Computed values

Q: What does r²SCAN give for the (10-17) rhombohedral CdMgO2 surface (R-3m) (top layer half a layer of O, then Mg, from the bulk band edges)?
A: The IP is 5.84 eV.

Task: estimate the r²SCAN+rVV10 result for the (101) monoclinic In3AsP2 surface (Cc) (top layer In3AsP2, then In3AsP2, from the bulk band edges).
Answer: IP 5.29 eV

Task: estimate the r²SCAN+U result for the (001) triclinic SrCo2P2O8 surface (P-1) (top layer O, then Co, from the bulk band edges).
Answer: IP 7.89 eV

Task: estimate the HSE06 result for the (001) tetragonal Be4Te3Se surface (P-4m2) (top layer half a layer of Be, then Te, Be, Te, Be and Te, from the bulk band edges).
Answer: IP 5.48 eV

Q: What does HSE06 give for the (010) monoclinic GaCdCuS3 surface (Cm) (top layer GaCdCuS3, then GaCdCuS3, from the bulk band edges)?
A: The IP is 5.62 eV.

Task: estimate the HSE06 result for the (100) orthorhombic AgTlTe surface (Pnma) (top layer Tl, then Ag, from the bulk band edges).
Answer: IP 4.46 eV

Q: What does r²SCAN+rVV10 give for the (110) tetragonal ZnAg2GeTe4 surface (I-4) (top layer Te, then AgZn, from the bulk band edges)?
A: The IP is 5.58 eV.

Task: estimate the r²SCAN+rVV10 result for the (001) tetragonal Cd3Mg2Se5 surface (I-4m2) (top layer half a layer of Cd, then Se and Cd, from the bulk band edges).
Answer: IP 5.86 eV

Q: What does HSE06 give for the (001) surface of CuWO4 (P-1) (ending in O over Cu, from the bulk band edges)?
A: The IP is 7.63 eV.

Task: estimate the r²SCAN result for the (11-1) monoclinic Ca5B3O9F surface (Cm) (top layer Ca2OF, then O, from the bulk band edges).
Answer: IP 5.21 eV

Q: What does HSE06 give for the (001) orthorhombic thallium tetrafluoroborate surface (Pnma) (top layer F, then F and Tl, from the bulk band edges)?
A: The IP is 8.66 eV.

Q: What does r²SCAN give for the (01-15) rhombohedral V2Ca2BaO8 surface (R-3) (top layer O, then O and O, from the bulk band edges)?
A: The IP is 7.48 eV.

Task: estimate the r²SCAN+rVV10 result for the (10-14) rhombohedral TbTlS2 surface (R-3m) (top layer S, then TlTb, from the bulk band edges) (remark: 4f levels left out).
Answer: IP 4.37 eV

Task: estimate the r²SCAN result for the (001) perovskite calcium hafnium sulfide surface (top layer 2 S, then S, from the bulk band edges).
Answer: IP 6.13 eV

Q: What does HSE06 give for the (20-3) monoclinic Li6NaRbSi2O8 surface (C2/m) (top layer Li (out of Li2Si), then Rb0.5O2 (out of RbNaLi2O6), O, LiSi (out of Li2Si), Li (out of Li2Si), Rb0.5NaLi2O4 (out of RbNaLi2O6), O, LiSi (out of Li2Si) and Li2Si, from the bulk band edges)?
A: The IP is 5.82 eV.

Task: estimate the HSE06 result for the (01-12) surface of PdZrF6 (R-3) (ending in F over 2 F, from the bulk band edges).
Answer: IP 9.52 eV

Q: What does r²SCAN give for the (001) triclinic K2CdCr2O8·2H2O surface (P-1) (top layer H, then 2 O, from the bulk band edges)?
A: The IP is 7.36 eV.

Q: What does r²SCAN give for the (001) tetragonal UNa4O5 surface (I4/m) (top layer UNa4O5, then UNa4O5, from the bulk band edges)?
A: The IP is 4.29 eV.

Task: estimate the r²SCAN+rVV10 result for the (10-1) monoclinic InSb3S6 surface (P21/m) (top layer S, then Sb (out of SbS) and S, from the bulk band edges).
Answer: IP 5.66 eV

Q: What does r²SCAN+rVV10 give for the (10-2) monoclinic potassium binoxalate surface (P21/c) (top layer O, then C, from the bulk band edges)?
A: The IP is 6.62 eV.

Q: What does r²SCAN give for the (102) surface of BaCuSeF (P4/nmm) (ending in CuF over Ba, from the bulk band edges)?
A: The IP is 3.39 eV.
In experiments on BaCuSeF (P4/nmm), the ionisation energy is 5.17 eV (film, XPS/UPS).

Q: What does r²SCAN give for the (010) orthorhombic scandium tantalate surface (Pnc2) (top layer O, then O and ScTa, from the bulk band edges)?
A: The IP is 8.94 eV.

Q: What does r²SCAN give for the (001) monoclinic calcium pyroborate surface (P21/c) (top layer O, then Ca, from the bulk band edges)?
A: The IP is 6.31 eV.

Q: What does r²SCAN give for the (10-1) double perovskite OsYSr2O6 surface (top layer O, then O and O, from the bulk band edges)?
A: The IP is 4.47 eV.